Calculated properties

According to HSE, Ta4Mo2C3 (space group P3m1) (on the lattice of Ta4Cr2C3) has a calculated band-gap energy of 0.00 eV. At the SevenNet-l3i5 (machine-learned potential) level, Ti6W5Al (space group Immm) shows a lowest zone-center optical phonon frequency (negative if imaginary) of 64.58 cm⁻¹. At the r²SCAN level, Cu3Au-type Ni3Sn (+1% biaxial strain in the (001) plane) (remark: doubtful: the average over energy may be far from the value at the Fermi level itself, and can even change the other way) shows a D(E) averaged from about 0.2 eV below to about 0.2 eV above EF of 0.677 states/eV per atom. At the PET-MAD-S 1.6 (machine-learned potential) level, ZrPdAl (space group Imma) shows an average volume per atom of 16.9 A^3/atom. At the GGA-PBEsol level, Mn4SiC2As (space group P-6m2) (remark: not the ground state; without LO-TO splitting) shows a highest-frequency Γ mode without LO–TO splitting of 627 cm⁻¹. At the PET-OMAD-S (machine-learned potential) level, Mo2GaSi (space group P63/mmc) shows a bulk modulus B of 174 GPa. According to r²SCAN, In7P6Sb (space group Cm) (remark: doubtful) has a direction-averaged hole mass mh (harmonic mean) of 0.144 mₑ. At the r²SCAN level, Pd4Ag5 (space group Immm) (-3% biaxial strain in the (100) plane) shows an a of 2.957 Å, a unit-cell edge length b of 8.280 Å, a c-axis lattice parameter of 11.55 Å, a ρ of 11.34 g/cm³, a mean nearest-neighbour distance of 2.752 Å and a shortest bond length from Ag to its first coordination sphere of 2.746 Å. At the r²SCAN level, wurtzite CdTe (space group P63mc) shows a bulk modulus B of 40 GPa. As measured, CdTe (zincblende, F-43m) has a bulk modulus of 42.5 GPa (ultrasonic). At the BEEF-vdW level, Ta5Cu3 (space group P4/mmm) shows an average volume per atom of 16.1 A^3/atom. According to r2SCAN+SOC, Sr2Mg2SiGe (space group Ima2) (remark: doubtful: it includes the strain energy of another functional's geometry) has a configurational energy (P4mm ordering taken as zero) of -0.035 meV/atom. At the GGA-PBEsol level, CrRh2 (space group Pnma) shows a bulk modulus B of 296 GPa. According to HSE, Ta2Re2S3Te5 (space group P3m1) has a calculated band-gap energy of 0.00 eV. According to rVV10, C17H15NO4 (space group P1) (-1% biaxial strain in the (001) plane) has an average volume per atom of 9.2 A^3/atom. Measurements on unstrained C17H15NO4 (P1) find a volume of 10.02 Å³/atom (293 K, diffraction). At the r²SCAN level, B5AlN4P2 (space group R3) shows a conduction-band effective mass of 0.68 mₑ. At the HSE level, Hf3Mn2Pd (space group P4/mmm) shows a calculated band-gap energy of 0.00 eV. According to r2SCAN+D3(BJ), SiO2 (space group P21) has an average volume per atom of 14.4 A^3/atom. When SiO2 (P3221) is measured, the volume is 13.03 Å³/atom (diffraction). According to r²SCAN, BaNi4InO7 (space group F-43m) (spins up-up-down-down) has a D(E) averaged from about 0.4 eV below to about 0.4 eV above EF of 0.577 states/eV per atom, a maximum site-projected spin moment of 1.569 Bohr magnetons and a magnetic energy difference E − E(FM start) of 104.4 meV per Ni atom. At the HSE level, Ca2WSeO8 (space group P2/c) (+1.5% uniaxial strain along [100]) shows a calculated band-gap energy of 5.83 eV. At the rev-vdW-DF2 level, PdNiGe2 (space group P21/m) (-3.6% uniaxial strain along [001]) shows an average volume per atom of 15.2 A^3/atom. According to r2SCAN+D3(BJ), TeSO4 (space group C2/c) (remark: doubtful) has a conduction-band effective mass of 1.85 mₑ. According to DFT-LDA, CaZnBiSb (space group I4/mmm) (-0.5% biaxial strain in the (100) plane) has a D(E) averaged from about 0.2 eV below to about 0.2 eV above EF of 0.171 states/eV per atom. At the PBEsol+DMFT level, TaCo2 (space group Fd-3m) (at 12 GPa) shows a largest lasting magnetic moment of any d shell in the paramagnetic regime of 0.213 Bohr magnetons, a maximum instantaneous local moment of a d shell of 1.461 Bohr magnetons and a quasiparticle mass enhancement of 1.336. According to HSE12s, Hf3Sn (space group Cmcm) has a D(E) averaged from about 0.2 eV below to about 0.2 eV above EF of 0.603 states/eV per atom. At the r²SCAN level, Mg2Sc6N (space group Fm-3m) shows a lowest zone-center optical phonon frequency (negative if imaginary) of 68.36 cm⁻¹. At the SevenNet-0 (machine-learned potential) level, SnBi4S7 (space group Cm) (-4.5% uniaxial strain along [100]) shows an average volume per atom of 27.0 A^3/atom. According to LDA (VWN), Ag7Cu (space group Fm-3m) has a D(E) averaged from about 0.2 eV below to about 0.2 eV above EF of 0.286 states/eV per atom. At the r²SCAN level, EuAgSeF (space group P4/nmm) shows a magnetic moment of 1.75 μ_B/atom. At the r²SCAN level, IrCoZn6 (space group Pmm2) shows an average volume per atom of 13.1 A^3/atom. At the r2SCAN+rVV10 level, Mo2IrO6 (space group P-3m1) (remark: not the ground state) shows a magnetic moment of 0.44 μ_B/atom. At the GFN1-xTB (tight binding) level, TaMo3Se8 (space group Imm2) (remark: doubtful: it relaxed to a cell whose proportions differ from the given one's by over 8%) shows an average volume per atom of 19.5 A^3/atom. According to TM, Cr2OSBr2 (space group Pmmn) (remark: doubtful: it includes the strain energy of another functional's geometry) has a ΔEf of -1.09 eV per atom.